DFT results

[r²SCAN] rhombohedral MgTi2TaO6 (R3, No. 146), biaxially strained by +1.6% in the (0001) plane: energy relative to the unstrained structure = 4.640 meV per atom, mean in-plane normal stress in the tension-positive convention = 4.705 GPa
[r2SCAN+rVV10] tetragonal Ni2InSn3 (P4_2/mcm, No. 132): mean atomic volume = 19.5 A^3/atom
[r2SCAN+D3(BJ)] Mo3S2Se4 (P3m1): theoretical electronic band gap = 0.55 eV
[r²SCAN] monoclinic CsLiCdSe2 (Cm, No. 8): formation energy = -1.23 eV/atom
[HSE] beta-Ga2Se3, [010] axis strained uniaxially by -0.5%: theoretical electronic band gap = 2.12 eV; vs experimental value: unstrained Ga2Se3 (Cc): band gap = 2.28 eV (optical absorption edge)
[AFQMC] rhombohedral P2O3 (R3m, No. 160): E_coh = 4.658 eV/atom; vs experimental value: P4O6 (P21/m): cohesive energy = 4393.7 kJ/mol, or 4.5538 eV per atom (enthalpy of atomisation at 298.15 K)
[r²SCAN] NiPt (Pmma): mean atomic volume = 13.2 A^3/atom
[HSEsol] rhombohedral Ba3NiO4 (R-3c, No. 167): largest local spin magnetic moment μ_spin = 1.473 Bohr magnetons
[r2SCAN+D3(BJ)] triclinic C10H6S2 (P-1, No. 2): formation energy = -0.01 eV/atom
[r²SCAN] cubic HfTaF6 (Fm-3m, No. 225), cell parameters taken from HfVF6 (remark: doubtful: a missing or small moment may come from starting with too little spin, or none): DOS within ~0.2 eV of EF = 1.009 states/eV per atom, elastic tensor component C11 = 336.7 GPa, elastic tensor component C12 = 31.55 GPa, elastic tensor component C44 = -31.28 GPa
[LDA] orthorhombic SrCaPb (Pnma, No. 62), +3.6% shear deformation between [010] and [001] (remark: doubtful: the gap is so narrow that the bands may be inverted): hole effective mass (harmonic mean over directions) = 0.207 m0
[MACE-MPA-0 (machine-learned potential)] tetragonal CdGeN2 (I-42d, No. 122): mean atomic volume = 13.5 A^3/atom